{"compound": "cubic magnesium indium bromide MgInBr₃", "space_group": "Pm3̄m", "experiment": "MgInBr3 (Pnma): volume = 28.69 Å³/atom (diffraction)", "method": "PBEsol", "atomic volume [Å³ per atom]": 29}
{"compound": "tetragonal magnesium cobalt germanide MgCoGe", "space_group": "P4/nmm", "system": "(001) biaxial strain, ε = +0.75%", "method": "r2SCAN", "atomic volume [Å³ per atom]": 15}
{"compound": "monoclinic Ge1 S2 Se1 Sn2", "space_group": "Cm", "method": "LDA", "remark": "doubtful: it includes the strain energy of another functional's geometry", "mixing energy relative to Sn₂GeSe₃ and Sn₂GeS₃ in the P3m1 structure [meV atom⁻¹]": 4.809}
{"compound": "tetragonal gadolinium gold silicide GdAu₂Si₂", "space_group": "I4/mmm", "method": "HSE06", "DOS near E_F (about ±0.2 eV) [states/eV per atom]": 0.197, "spin polarization near the Fermi level [%]": -1.53, "highest spin magnetic moment among all atomic sites [μB]": 7.091}
{"compound": "Ti2W2CN3", "space_group": "Pmm2", "method": "PBEsol", "compression modulus [GPa]": 326}
{"compound": "ω-niobium", "system": "+3% [11̄00] uniaxial strain, lateral dimensions fixed", "method": "PBEsol", "DOS near E_F (about ±0.2 eV) [states/eV per atom]": 0.980, "avg. Fermi velocity v_F [10⁵ m/s]": 4.468, "strain-induced change in total energy [meV atom⁻¹]": 12.38, "uniaxial stress σ (positive in tension) [GPa]": 7.248}
{"compound": "rhombohedral Al7 P6 Sb1", "space_group": "R3m", "method": "SOGGA11", "calculated bandgap energy [eV]": 0.0}
{"compound": "triclinic Ca2 Ge3 O10 Si1", "space_group": "P1̄", "method": "r2SCAN", "directional harmonic mean hole mass ⟨1/m_h*⟩⁻¹ [mₑ]": 2.607, "highest zone-center phonon frequency of the computed cell [cm⁻¹]": 900.6, "mixing energy relative to CaGe₂O₅ and CaSi₂O₅ in the C2/c structure [meV atom⁻¹]": 27.09}
{"compound": "matlockite-type SrFI", "method": "HSE06", "calculated min. direct gap [eV]": 5.524}
{"compound": "trigonal In-Au-Sn compound In₂Au₂Sn", "space_group": "P3̄m1", "method": "r2SCAN", "atomic volume [Å³ per atom]": 24}
{"compound": "cubic cadmium fluoride", "experiment": "Poisson's ratio = 0.36 (fluorite, 295 K, Hill average of single-crystal constants, ultrasonic pulse), longitudinal speed of sound = 4.838 km/s (fluorite, 295 K, Hill average of single-crystal constants, ultrasonic pulse), transverse speed of sound = 2.26 km/s (fluorite, 295 K, Hill average of single-crystal constants, ultrasonic pulse), Debye temperature = 317 K (CaF2 type, 298 K, diffraction, X-ray Debye-Waller factors)", "method": "LDA", "ν_VRH": 0.370, "longitudinal wave velocity of the polycrystalline aggregate [km s⁻¹]": 5.163, "transverse elastic wave velocity in the polycrystal [km s⁻¹]": 2.345, "Debye temperature from elastic constants [K]": 339.1}
{"compound": "cubic Sc-Zn-Ag compound Sc₂ZnAg", "space_group": "Fm3̄m", "method": "SOGGA", "atomic volume [Å³ per atom]": 19}
{"compound": "hexagonal NaYO₂ (sodium yttrium oxide)", "space_group": "P6₃/mmc", "system": "[112̄0] axis strained uniaxially by -2%", "method": "PBEsol", "lowest ω_opt(Γ) (< 0 if imaginary) [cm⁻¹]": 34.98, "average high-frequency dielectric constant": 3.621, "static refractive index n(0) averaged over directions": 1.903}
{"compound": "hexagonal Ni₂B (dinickel boride)", "space_group": "P6₃/mmc", "experiment": "Ni2B (tetragonal, I4/mcm): formation enthalpy = -63.8 kJ/mol, or -0.22 eV/atom (298 K)", "method": "SCAN", "ΔE_f [eV atom⁻¹]": -0.1}
{"compound": "CsCl-type ruthenium aluminide", "system": "[111] axis strained uniaxially by -1.5%", "method": "rev-vdW-DF2", "lowest ω_opt(Γ) (< 0 if imaginary) [cm⁻¹]": 303.3}
{"compound": "triclinic Ag1 O1 S3 V1 Zn1", "space_group": "P1", "method": "PBEsol", "Hill shear modulus [GPa]": 11.42, "Young's modulus (Voigt–Reuss–Hill average) [GPa]": 28.99, "highest zone-center phonon frequency of the computed cell [cm⁻¹]": 862.5, "mixing energy relative to AgZnVO₄ and AgZnVS₄ in the I4̄ structure [meV atom⁻¹]": -3.771, "ν_VRH": 0.269, "longitudinal wave velocity of the polycrystalline aggregate [km s⁻¹]": 3.073}
{"compound": "monoclinic As1 Se2", "space_group": "C2/m", "method": "rVV10", "remark": "without LO-TO splitting", "ω_max(Γ) [cm⁻¹]": 253}
{"compound": "tetragonal strontium nickel gold nitride Sr₂NiAuN", "space_group": "P4/mmm", "method": "PET-OMat-S (machine-learned potential)", "ΔE_f [eV atom⁻¹]": -0.6}
{"compound": "rhombohedral La-Ni-Sn compound La₂NiSn", "space_group": "R3m", "method": "PBEsol", "lowest ω_opt(Γ) (< 0 if imaginary) [cm⁻¹]": 74.18}
{"compound": "tetragonal Co-Pd compound CoPd₃", "space_group": "P4/mmm", "system": "+2% biaxial (001) strain at constant perpendicular cell length", "experiment": "unstrained CoPd3 (alloy, Fm-3m): ordered moment = 2 μB (for Co, neutron diffuse scattering)", "method": "PBEsol+SOC", "DOS near E_F (about ±0.2 eV) [states/eV per atom]": 1.133, "highest spin magnetic moment among all atomic sites [μB]": 2.057, "maximum on-site orbital magnetic moment (absolute value) [μB]": 0.109}
{"compound": "tetragonal cesium strontium tin telluride Cs₂SrSnTe₄", "space_group": "I4̄2m", "method": "r2SCAN", "remark": "without LO-TO splitting", "ω_max(Γ) [cm⁻¹]": 179}
{"compound": "rhombohedral calcium tantalum oxide Ca₃Ta₂O₈", "space_group": "R3̄m", "method": "r2SCAN", "lowest ω_opt(Γ) (< 0 if imaginary) [cm⁻¹]": -85.55, "average high-frequency dielectric constant": 3.405, "static refractive index n(0) averaged over directions": 1.845, "Δn (n_e − n_o)": 0.039}
{"compound": "tetragonal hafnium tungsten boride Hf₂WB₂", "space_group": "P4/mbm", "method": "vdW-DF-cx", "DOS near E_F (about ±0.2 eV) [states/eV per atom]": 0.445}
{"compound": "BaCaO2", "space_group": "P63/mmc", "method": "N12", "remark": "without LO-TO splitting", "ω_max(Γ) [cm⁻¹]": 490}